When Ag6STeI2 in C2 is calculated with HSE06@PBE, the calculated direct band gap is 1.364 eV.
When B1 silver bromide is calculated with DFT-PBE, the volume is 24.9 A^3/atom. In the lab, it shows a volume of 24.04 Å³/atom (diffraction).
When a sheet of ScSbTe3 is calculated with DFT-PBEsol, the average nearest-neighbor distance is 2.914 Å, the separation of the outermost nuclei along the surface normal is 7.062 Å, the cell parameter a is 4.169 Å and the mean Sc-site bond distance (CN = 6) is 2.926 Å.
When MgHfTiO5 in Amm2 is calculated with DFT-PBE (remark: doubtful: it includes the strain energy of another functional's geometry), the ΔHf is -3.13 eV atom⁻¹.